Computed values

In the lab, unstrained C24H56BiI9N4 (P-1) shows an optical gap of 1.58 eV (absorption onset). C24H56BiI9N4 [P-1] (+3% uniaxial deformation along [010]) was studied in HISS, where its calculated direct band gap equals 3.128 eV and its direction-averaged hole mass mh (harmonic mean) equals 3.094 mₑ.

layered lithium nickelate [R-3m] (at 8 GPa) was studied in DFT (r2SCAN), where its volume equals 7.9 Å3/atom.

double perovskite Ba2NiMoO6 [Fm-3m] was studied in DFT (PBEsol), where its calculated band gap equals 0.75 eV.

NbSCl2 [C2] was studied in PET-OMAD-S+D3(BJ) (machine-learned potential), where its E_f equals -1.16 eV per atom.

Within MACE-MPA-0 (machine-learned potential), CaFeSi2 [Cmcm] (at 5 GPa) is found to have a volume of 16.5 Å3/atom.

InAlSb2 [P3m1] was studied in DFT (PBEsol), where its E_f equals -0.07 eV per atom.

Within DFT (PBEsol), LaSnO2Br [I4mm] (remark: without LO-TO splitting) is found to have a top zone-centre optical mode of 417 1/cm.

intermetallic SrAuBi [R3m] was studied in TM, where its D(E) averaged from about 0.2 eV below to about 0.2 eV above EF equals 0.195 states/eV per atom.

Within MVS, CsClF6 [R-3] is found to have a strong-absorption edge at α = 10 × 10⁴ cm⁻¹ of 3.963 eV, a spectral reflectance at 589 nm of 7.884 %, a refractive index at 589 nm of 1.781, an extinction coefficient at 589 nm of 0.000, a refractive index at 193 nm of 1.424 and an extinction coefficient at 193 nm of 0.018.

Ni8Sn3 [C2/m] was studied in DFT (r2SCAN), where its volume equals 12.9 Å3/atom.

GeBr4 [C2/c] (at 8 GPa) was studied in rVV10, where its CBM effective mass equals 0.94 mₑ.

Within r²SCAN-L, intermetallic WPd12 [Im-3] is found to have a D(E) averaged from about 0.4 eV below to about 0.4 eV above EF of 1.176 states/eV per atom.

Within MACE-MPA-0 (machine-learned potential), Ge3Se4 [C2/m] (+0.8% equibiaxial strain in (010)) is found to have a volume of 23.9 Å3/atom.

Within DFT (LDA), Ti3Ru [Fm-3m] (remark: doubtful) is found to have a total-energy difference E − E_Immm of 109.0 meV atom⁻¹.

Within HSEsol, TiZr3SSe7 [P3m1] (+3.6% biaxial strain in the (0001) plane) is found to have a calculated band gap of 0.83 eV.

In experiments on Al2O3 (α (sapphire), R-3c) at ambient pressure, the band gap is 8.8 eV. CaIrO3-type aluminium oxide [Cmcm] (at 6 GPa) was studied in hybrid DFT (HSE06), where its calculated direct band gap equals 6.825 eV.

the rubidium manganese chloride Rb3MnCl5 [I4/mcm] was studied in DFT (PBEsol), where its C44 equals 11.12 GPa, its maximum local spin moment equals 4.201 Bohr magnetons, its Poisson's ratio νH in the Hill approximation equals 0.264, its speed of sound (longitudinal, polycrystalline) equals 2.870 km s⁻¹, its aggregate shear-wave velocity VS equals 1.626 km s⁻¹ and its θD from elastic constants equals 173.0 K.

Within DFT (PBEsol), Fr2TeCl6 [Fm-3m] (+0.8% equibiaxial strain in (110)) is found to have a strong-absorption edge at α = 10 × 10⁴ cm⁻¹ of 2.928 eV, a spectral reflectance at 589 nm of 15.30 %, a refractive index at 589 nm of 2.285, an extinction coefficient at 589 nm of 0.000, a refractive index at 193 nm of 1.434 and an extinction coefficient at 193 nm of 0.137.

intermetallic Fe5CoRh2 [I4/mmm] was studied in HISS, where its volume equals 13.0 Å3/atom.

Within MACE-MPA-0 (machine-learned potential), intermetallic CuRu4Ni3 [P2/m] is found to have a volume of 12.7 Å3/atom.

Within DFT (r2SCAN), V10CuAu [C2/m] (+1.5% shear strain between [010] and [100]) is found to have a D(E) averaged from about 0.4 eV below to about 0.4 eV above EF of 1.018 states/eV per atom, a strain-induced change in total energy of 0.621 meV atom⁻¹ and a shearing stress (τ) of 0.999 GPa.

Ti3Cr2C2N3 [I4mm] (at 8 GPa) was studied in PET-OMat-S (machine-learned potential), where its volume equals 9.1 Å3/atom.

CF5NS2 [P-1] was studied in rev-vdW-DF2, where its calculated direct band gap equals 2.843 eV.

Within DFT (PBEsol), the hafnium aluminum nitride Hf3AlN2 [Immm] (remark: without LO-TO splitting) is found to have a top zone-centre optical mode of 557 1/cm.

intermetallic NiAg2Sn3 [P3m1] was studied in DFT (PBEsol), where its E_f equals 0.12 eV per atom.

Within rVV10, ZrPtS4 [P-1] is found to have a CBM effective mass of 0.96 mₑ.

intermetallic TaTcIrAl [P-43m] was studied in PET-MAD-S 1.6 (machine-learned potential), where its E_f equals -0.75 eV per atom.

Within DFT (r2SCAN), Hf4ScGaN2 [P-6m2] (+1% uniaxial strain along [1-100]) is found to have a strain averaged over the two transverse directions of -0.235 %.

Within SG4, RbVN2 [Fd-3m] (on the lattice of CsVN2) is found to have a Poisson's ratio νH in the Hill approximation of 0.336, a speed of sound (longitudinal, polycrystalline) of 6.265 km s⁻¹, an aggregate shear-wave velocity VS of 3.115 km s⁻¹ and a θD from elastic constants of 398.8 K.

C4Br4S3 [P-1] was studied in DFT (LDA), where its volume equals 20.0 Å3/atom.

HfSnO4 [P-4m2] was studied in SevenNet-l3i5 (machine-learned potential), where its E_f equals -2.49 eV per atom.

CH3F2NOS [P-1] was studied in rVV10, where its volume equals 11.1 Å3/atom.